## La3YO in Pm-3m
SevenNet-l3i5 (machine-learned potential) results
remark: without LO-TO splitting
highest zone-center phonon frequency: 194 cm⁻¹

## YAlTe3 in P21/m
PET-OMAD-S+D3(BJ) (machine-learned potential) results
volume: 31.8 Å³ per atom

## Sn2PbSi in P-6m2
HSE12s results
volume: 32.2 Å³ per atom

## cubic vanadium(III) fluoride in Pm$\bar{3}$m, cubic
optB88-vdW results
net magnetic moment: 0.50 μB per atom

## hexagonal HfCuSn in P6$_{3}$mc, hexagonal, +2% [1$\bar{1}$00] uniaxial strain, lateral dimensions fixed
r²SCAN results
lowest optical phonon at the zone centre (negative if imaginary): 93.57 cm⁻¹

## Sr2Bi2O2S3 in C2/m
TASK results
theoretical band gap: 2.47 eV

## rhombohedral Pb$_{3}$SnSTe$_{3}$ in R3m, rhombohedral, -2% uniaxial deformation along [0001]
r2SCAN+rVV10 results
theoretical smallest direct gap: 0.578 eV

## tetrataenite (NiFe), shear strain of +1.2% between the [001] and [100] directions
LDA results
net magnetic moment: 1.47 μB per atom
measured: unstrained Fe0.5Ni0.5 (alloy, Fm-3m): saturation moment per atom = 1.65 μB (magnetisation)

## rhombohedral TaNbV$_{2}$C$_{3}$ in R3m, rhombohedral
r²SCAN results
density of states within about 0.2 eV of the Fermi level: 0.444 states/eV per atom

## rhombohedral Ga$_{7}$P$_{2}$As$_{5}$ in R3m, rhombohedral
PET-OMAD-S (machine-learned potential) results
volume: 21.9 Å³ per atom

## La6Sb2AsTe3 in C2/m
N12 results
volume: 32.2 Å³ per atom

## orthorhombic TaMoN$_{2}$ in Pmm2, orthorhombic
HSE06 results
volume: 10.3 Å³ per atom

## rhombohedral Al$_{5}$AsSb$_{4}$ in R3m, rhombohedral
GGA-PBEsol results
transverse speed of sound in a polycrystal: 2.701 km/s
elastic Debye temperature: 294.7 K

## orthorhombic MoRh$_{2}$Cu in Pmmm, orthorhombic
GGA-PBEsol results
density of states within about 0.2 eV of the Fermi level: 0.630 states/eV per atom
mean Fermi velocity: 5.152 10⁵ m/s
shear modulus (Hill average): 121.0 GPa
Young's modulus (Hill average): 315.0 GPa
Drude plasma energy (mean over directions): 6.234 eV
resistivity times mean free path, ρλ (mean over directions): 7.565 10⁻¹⁶ Ω m²

## TiFeCoGa in F-43m
LDA results
theoretical band gap: 0.00 eV

## cubic VRuIrGa in F$\bar{4}$3m, cubic
LDA results
density of states within about 0.2 eV of the Fermi level: 1.124 states/eV per atom
mean Fermi velocity: 1.704 10⁵ m/s
spin polarisation near the Fermi level: 58.62 %
shear modulus (Hill average): 61.16 GPa
Young's modulus (Hill average): 171.0 GPa
elastic constant C11: 313.2 GPa

## tetragonal Au$_{2}$ZnGeTe$_{4}$ in I$\bar{4}$2m, tetragonal
GGA-PBEsol results
density of states within about 0.2 eV of the Fermi level: 0.225 states/eV per atom
shear modulus (Hill average): 16.02 GPa
Young's modulus (Hill average): 43.74 GPa
elastic constant C11: 67.48 GPa
elastic constant C12: 45.66 GPa
elastic constant C13: 48.53 GPa

## monoclinic ZrTi$_{2}$TaN$_{4}$ in P2/m, monoclinic
r²SCAN results
lattice constant a: 5.344 Å
lattice constant b: 3.090 Å
lattice constant c: 5.350 Å
density: 8.447 g/cm³
mean distance to the nearest neighbour: 2.155 Å
β of the conventional cell: 109.4 °

## monoclinic Na$_{3}$Mg$_{2}$BiO$_{6}$ in C2/m, monoclinic
r2SCAN-L results
volume: 11.5 Å³ per atom

## tetragonal MgZnO$_{2}$ in I4$_{1}$/amd, tetragonal
HSE06 results
theoretical smallest direct gap: 4.870 eV
measured: MgZnO2 (alloy, P63mc): band gap = 4.5 eV (film)

## PbGe9 in Cm
LDA results
remark: doubtful: it includes the strain energy of another functional's geometry
formation energy: 0.08 eV per atom

## orthorhombic AgSn$_{2}$Te$_{3}$ in Immm, orthorhombic, +3% [010] uniaxial strain, lateral dimensions fixed
GGA-PBEsol results
remark: without LO-TO splitting
highest zone-center phonon frequency: 120 cm⁻¹

## calcium ferrite-type strontium indate, +1.2% uniaxial deformation along [001]
r²SCAN results
static dielectric constant: 13.3
measured: unstrained SrIn2O4 (Pnma): static permittivity = 12.3 (polycrystal, 96.5% dense, microwave dielectric measurement)

## B1 zirconium nitride, -1.2% uniaxial deformation along [001]
GGA-PBEsol results
density of states within about 0.2 eV of the Fermi level: 0.323 states/eV per atom
mean Fermi velocity: 10.34 10⁵ m/s
Drude plasma energy (mean over directions): 8.949 eV
Drude plasma energy (in the basal plane): 8.929 eV
Drude plasma energy (along c): 8.991 eV
resistivity times mean free path, ρλ (mean over directions): 6.591 10⁻¹⁶ Ω m²
measured: ZrN (Fm-3m): plasma energy = 8.08 eV (film, Drude-Lorentz fit to a published dielectric function), plasma energy = 8.07 eV (at room temperature, by spectroscopic ellipsometry, on an epitaxial film), plasma energy = 8.07 eV (film, 295 K, Drude-Lorentz fit to published optical spectra)

## cubic Li$_{2}$BeSi in F$\bar{4}$3m, cubic
r²SCAN results
volume: 11.7 Å³ per atom

## rhombohedral SnSiGe$_{2}$ in R3m, rhombohedral, at 0.5 GPa
PET-OMAD-S (machine-learned potential) results
volume: 24.5 Å³ per atom

## tetragonal Hf$_{4}$PtCu in P4/mmm, tetragonal
r²SCAN results
resistivity from phonons at 300 K (in the basal plane): 31.59 μΩ cm
resistivity from phonons at 300 K (along c): 70.97 μΩ cm
electron-phonon coupling constant λ: 0.484
electrons' mean free path at 300 K: 5.821 nm

## tetragonal Ca$_{3}$Hf$_{2}$O$_{7}$ in I4/mmm, tetragonal
GGA-PBEsol results
volume: 13.8 Å³ per atom

## cubic TiMnRhSi in F$\bar{4}$3m, cubic
PET-OMat-S (machine-learned potential) results
longitudinal speed of sound in a polycrystal: 6.913 km/s
transverse speed of sound in a polycrystal: 3.949 km/s
elastic Debye temperature: 558.3 K

## tetragonal SrMgAg in I4/mmm, tetragonal
HSEsol results
theoretical band gap: 0.00 eV

## cubic MgScCuZn in F$\bar{4}$3m, cubic
HSE06 results
remark: without LO-TO splitting
highest zone-center phonon frequency: 258 cm⁻¹

## zinc-blende ZnSe in F-43m, +3% uniaxial strain along [111], other dimensions held
HSE06 results
theoretical smallest direct gap: 2.231 eV
measured: unstrained ZnSe (F-43m): band gap = 2.8 eV (bulk)